First-principles data

Crystal & Symmetry & Case & experimental value & Theory & Remark & Calculated energy band gap [eV] \\
\hline
zinc blende Si0.5Ge0.5 & - & +0.5% isotropic strain within the (001) plane & Si0.5Ge0.5 (alloy, amorphous): optical gap 1.45 eV (film, hydrogenated a-Si,Ge:H, about 50 at.% Ge, glow discharge, Tauc plot) & GW (G0W0@PBEsol) & - & 0.9 \\
TiPtSi & F-43m, cubic & - & - & LDA & - & 0.9 \\
Sc2InN3 & P-3m1, trigonal & - & - & GW (G0W0@PBE) & - & 2.0 \\
antifluorite lithium sulfide & - & ε_[111] = -1%, uniaxial & - & PBE0@PBE & - & 5.0 \\
rock salt magnesium selenide & Fm-3m, cubic & at 3 gigapascals & MgSe (zinc blende, F-43m) at ambient pressure: band gap 4.05 eV (300 K) & GW (G0W0@LDA) & - & 2.8 \\
In2AlN3 & I-4m2 & +3.6% uniaxial strain along [001] & - & PBEsol & - & 0.4 \\
CoAl (cobalt aluminide) & R-3m, rhombohedral & - & CoAl (Pm-3m): band gap 0 eV (metallic, no gap) & PBE & - & 0.0 \\
wurtzite boron phosphide & P63mc, hexagonal & +0.8% isotropic strain within the (11-20) plane & unstrained BP (F-43m): band gap 2.0 eV (300 K) & PBE0@PBE & - & 2.3 \\
zinc blende boron nitride & - & ε_[110] = -2.4%, uniaxial & unstrained BN (zincblende, F-43m): band gap 6.4 eV (300 K) & HSE03 & - & 5.3 \\
GaAl2P3 & I-4m2, tetragonal & - & - & GW (G0W0@PBE) & doubtful: the k-mesh, or the interpolation on it, may be too coarse & 2.2 \\
CaCuP & P63/mmc & - & CaCuP (hexagonal, planar Cu-P sheets, P63/mmc): optical gap 2.5 eV (film, optical transmission and reflection) & rSCAN & - & 0.0 \\
CaCd2P2 & P-3m1, trigonal & -1.2% isotropic strain within the (0001) plane & unstrained CaCd2P2 (P-3m1): band gap 1.58 eV (powder, photoluminescence) & rSCAN & - & 1.3 \\
TiSiC2 & P3m1, trigonal & ε_[11-20] = +1.5%, uniaxial & - & LDA & doubtful: the k-points may have missed a band edge, or a crossing of bands & 1.0 \\
ordered Sc0.5Al0.5N & P3m1, trigonal & - & - & HSE06 & - & 4.5 \\
PbTiO3 (lead titanate) & P4mm, tetragonal & +0.75% isotropic strain within the (001) plane & - & GW (G0W0@PBEsol) & - & 3.4 \\
Li3In2 & R-3m, rhombohedral & - & - & PW91 & - & 0.0 \\